| formula | space group | system | experiment | method | remark | result |
|---|---|---|---|---|---|---|
| intermetallic V₄Ru₃Pt₂ | No. 12 | - | - | DFT (r2SCAN) | - | TC 97 K; mean-field ordering temperature 182 K; Curie–Weiss temperature 180 K; spin-wave exchange stiffness D 197 meV Å²; A_exch 1.4 pJ/m |
| Ba₂BN₂F | No. 62 | Si substitutional on B | - | r2SCAN with HSE06 band edges | - | (2-/1-) charge transition level below the CBM 0.15 eV |
| C₃₀H₂₄MnN₄O₈ | No. 2 | - | - | r2SCAN + SOC | - | magnetic anisotropy constant K 0.0016 MJ/m³; MCA energy 0.0065 meV per magnetic atom |
| silver copper fluoride (AgCuF₃) | No. 127 | - | - | hybrid DFT (HSE06) | - | calculated smallest direct band-gap energy Eg,dir 3.10 eV |
| Ba₄B₂ON₄ | No. 64 | Eu substitutional on Ba, 8f (0, 0.19, 0.31), growth conditions giving the lowest defect formation energy | - | r2SCAN with HSE06 band edges | further charges may be stable | E_f(q = +2, EF = E_VBM) -1.59 eV; E_f(q = +1, EF = E_VBM) -1.36 eV; E_f(q = 0, EF = E_VBM) 0.39 eV; E_f(q = -1, EF = E_VBM) 4.22 eV |
| lanthanum nickel gold antimonide (La₂Ni₃AuSb₄) | No. 115 | Mössbauer hyperfine parameters of 197Au | - | DFT (r2SCAN) | - | ΔEQ(Au) -0.59 mm/s; principal component of the electric field gradient at the gold site -5.57 ×10²¹ V/m²; quadrupole asymmetry parameter for gold 0.00 |
| V₂CoIr₂CuAl₂ | No. 115 | - | - | r2SCAN + SOC | - | orbital moment μL of Co for spins parallel to the c axis 0.027 μB; orbital magnetic moment of cobalt with spins along the a axis 0.026 μB |
| Cs2AgCrI6 | Fm-3m | - | - | r2SCAN + SOC | - | orbital moment μL of I for spins parallel to the c axis 0.010 μB; orbital magnetic moment of iodine with spins along the a axis 0.011 μB |
| radium osmium fluoride (RaOs₂F₁₂) | No. 2 | - | - | r2SCAN+rVV10 | - | principal component of the electric field gradient at the osmium site -2.37 ×10²¹ V/m²; quadrupole asymmetry parameter for osmium 0.75; magnitude of e²qQ/h at the Os site 49.2 MHz; highest Os NQR frequency 26.8 MHz |
| Ag₂MoO₄ (silver orthomolybdate) | No. 227 | using the r²SCAN-relaxed structure | optical gap = 3.38 eV (the highest of five samples, the lowest being 3.30 eV, at an unstated temperature, by diffuse reflectance, on a powder) | G0W0@PBE | - | calculated band gap Eg 3.65 eV |
| terbium platinum silicide (TbPt₂Si₂) | No. 139 | - | - | DFT (r2SCAN) | - | energy of the lowest plasmon mode 15.34 eV |
| GePO3F | P21/c | - | - | r2SCAN+rVV10 | - | Ge root mean square displacement (1D RMSD) at 298 K 0.116 angstrom; P root mean square displacement (1D RMSD) at 298 K 0.101 angstrom; O root mean square displacement (1D RMSD) at 298 K 0.126 angstrom; F root mean square displacement (1D RMSD) at 298 K 0.146 angstrom |
| CaGeSiO5 | C2/c | Si on Ge's site, in the growth that favours it most | - | r2SCAN with HSE06 band edges | - | E_f(q = +1, EF = E_VBM) -0.65 eV; E_f(q = 0, EF = E_VBM) 0.59 eV |
| V2Te3 | C2/m | - | - | DFT (r2SCAN) | - | maximum spin-wave velocity 99 km/s; lowest spin-wave speed c_min 18 km/s |
| intermetallic SrNi₂Pt₃ | No. 191 | - | - | r2SCAN + SOC | - | magnetic anisotropy constant K -2.90 MJ/m³; MCA energy -0.92 meV per magnetic atom |
| Rb5UO6 | C2/m | - | - | DFT (r2SCAN) | - | distance to the convex hull 39 meV atom⁻¹; cohesive energy 4.34 eV/atom; calculated density 5.08 g/cc; DFT+SOC formation energy -2.198 eV/atom |